First-principles data

PBE+D3 gives ordered Hg$_{0.8}$Zn$_{0.2}$S (I-4m2) a volume of 24.8 Å³ per atom. PBE predicts that ordered In$_{0.5}$Ga$_{0.5}$P (P3m1) has a volume of 23.6 Å³ per atom. MACE-MPA-0 (machine-learned potential) gives ordered Hf$_{0.5}$Zr$_{0.5}$N (C2/m) (+0.8% isotropic strain within the (010) plane) a volume of 12.1 Å³ per atom. PBE+D3 predicts that α-quartz silica has a volume of 12.1 Å³ per atom. Experiment gives SiO2 (P3221) a volume of 12.58 Å³/atom (diffraction). PBE+D3(BJ) gives Sn$_3$TeSe$_5$ (P3m1) a volume of 26.3 Å³ per atom. PET-OMat-S (machine-learned potential) predicts that ScGaAl$_2$N$_4$ (Pm) has a volume of 11.9 Å³ per atom. PBEsol gives MnPtNi$_6$ (Fm-3m) (-1.2% isotropic strain within the (111) plane) a volume of 11.1 Å³ per atom. SCAN gives wurtzite cadmium telluride a volume of 34.6 Å³ per atom. In experiments on CdTe (F-43m), the volume is 34.01 Å³/atom (diffraction). PBE+D3(BJ) predicts that SiCO4 (Cmmm) (at 8 GPa) has a volume of 7.1 Å³ per atom. PET-OMat-S (machine-learned potential) gives germanium (Cmcm) a volume of 25.9 Å³ per atom. Measurements on Ge (Fd-3m) find a volume of 22.63 Å³/atom (diffraction). PET-MAD-S 1.6 (machine-learned potential) gives ScMgTe2I (I-4m2, tetragonal) a volume of 35.0 Å³ per atom. vdW-DF-cx gives BaSrRu$_2$O$_6$ (Amm2) ([001] axis strained uniaxially by -0.5%) a volume of 12.6 Å³ per atom. EAM (force field) gives Fe$_2$Co$_2$PtNi (P4mm) (-1.2% isotropic strain within the (001) plane) a volume of 11.4 Å³ per atom. WC predicts that TiVMoSi6 (P2) has a volume of 13.3 Å³ per atom. PET-MAD-S 1.6 (machine-learned potential) gives SrMgS$_2$ (R-3m) ([11-20] axis strained uniaxially by +2%) a volume of 22.5 Å³ per atom. MACE-MPA-0 (machine-learned potential) gives rhombohedral double perovskite Ba$_2$BiSbO$_6$ (+1.6% isotropic strain within the (10-10) plane) a volume of 16.5 Å³ per atom. Measurements on unstrained Ba2BiSbO6 (R-3) find a volume of 15.66 Å³/atom (diffraction). PET-MAD-S 1.6+D3(BJ) (machine-learned potential) gives ordered Sb$_2$S$_{1.5}$Se$_{1.5}$ (Pm) a volume of 26.1 Å³ per atom. PBE gives cubic hafnia (Fm-3m) a volume of 11.0 Å³ per atom. In experiments on it, the volume is 11.15 Å³/atom (diffraction). r2SCAN predicts that Au$_3$Cu$_3$Sn$_2$ (Amm2) has a volume of 17.0 Å³ per atom. r2SCAN predicts that Ga$_6$PAs$_2$Sb$_3$ (P3m1) has a volume of 25.3 Å³ per atom. PBE gives LiHgCl$_3$ (Pm-3m) a volume of 29.7 Å³ per atom. EAM (force field) predicts that CoNi$_2$Cu$_2$ (R3m) (-1.5% isotropic strain within the (0001) plane) has a volume of 11.0 Å³ per atom. SevenNet-l3i5 (machine-learned potential) gives ZrRuN$_2$ (R-3m) a volume of 11.3 Å³ per atom. PBEsol gives CrMn$_2$Ni$_3$P$_3$ (Amm2) (-2% isotropic strain within the (010) plane) a volume of 10.9 Å³ per atom. PBE predicts that β-tantalum (P4$_2$/mnm) has a volume of 18.7 Å³ per atom. When Ta (P-421m) is measured, the volume is 18.44 Å³/atom (295 K, diffraction). CHGNet 0.3.0 (machine-learned potential) predicts that InAlSb2 (R3m) (-2% uniaxial strain along [0001]) has a volume of 33.1 Å³ per atom. r2SCAN gives BaCaW$_2$O$_8$ (I-4) (P = 10 GPa) a volume of 13.4 Å³ per atom. PBE+D4 gives CuPt-ordered InP$_{0.5}$As$_{0.5}$ a volume of 27.3 Å³ per atom. PBE gives FePt2Ni9 (Cmmm) (+3% biaxial strain in the (001) plane) a volume of 12.1 Å³ per atom. PET-OMAD-S (machine-learned potential) predicts that TaVSe5 (I4mm) (at 6 GPa) has a volume of 22.7 Å³ per atom. rigid-ion Morse (force field) predicts that GeSi3O8 (P3) (+1.6% uniaxial strain along [0001]) has a volume of 17.7 Å³ per atom. rVV10 predicts that 2H-tungsten diselenide has a volume of 21.5 Å³ per atom. When WSe2 (P63/mmc) is measured, the volume is 20.15 Å³/atom (diffraction).